{"formula": "B2 MnPd", "sg": "Pm-3m", "case": "-1.2% biaxial strain in the (001) plane", "experiment": "unstrained MnPd (P4/mmm): band gap = 0 eV (metallic, no gap)", "xc": "r²SCAN", "remark": "not the ground state", "calculated band gap [eV]": 0.0}
{"formula": "Al2SnSe", "sg": "I-42d", "case": "+3% biaxial strain in the (110) plane, other dimensions held", "xc": "TM", "calculated band gap [eV]": 0.9}
{"formula": "ScCu₂Ga₄ intermetallic", "sg": "R3̄m", "case": "lattice fixed to that of ScIr₂Ga₄", "xc": "HSE12s", "calculated band gap [eV]": 0.0}
{"formula": "beryllium cadmium selenide (BeCdSe₂)", "sg": "C2", "xc": "LDA", "calculated band gap [eV]": 1.5}
{"formula": "Cd₃Sc₃Sb₃SeS₂", "sg": "Cm", "case": "lattice fixed to that of Cd₃Sc₃As₃SeS₂", "xc": "HSE06", "calculated band gap [eV]": 0.7}
{"formula": "Mg₆S₅Se", "sg": "C2/m", "xc": "HISS", "calculated band gap [eV]": 4.1}
{"formula": "MgNi4Sb", "sg": "F-43m", "xc": "PBEsol+DMFT", "calculated band gap [eV]": 0.0}
{"formula": "GeBi2SeTe3", "sg": "R3m", "xc": "BEEF-vdW", "calculated band gap [eV]": 0.2}
{"formula": "ε-indium(II) selenide", "sg": "P6̄m2", "case": "shear strain of +2.25% between the [11̄00] and [0001] directions", "experiment": "unstrained InSe (P-6m2): band gap = 1.31 eV (4 K, near-band-edge photoluminescence peak)", "xc": "DD-RSH-CAM", "calculated band gap [eV]": 1.5}
{"formula": "ZnSnS2", "sg": "C2/m", "xc": "HSEsol", "calculated band gap [eV]": 0.2}
{"formula": "wolframite-type MgWO4", "sg": "P2/c", "case": "-1% biaxial strain in the (001) plane", "experiment": "unstrained MgWO4 (wolframite, monoclinic, P2/c): band gap = 4.06 eV", "xc": "r2SCANh", "calculated band gap [eV]": 4.7}
{"formula": "Rb₃K₃Hg₃Te₂Se", "sg": "Imm2", "case": "at 4 GPa", "xc": "HSE06", "calculated band gap [eV]": 2.6}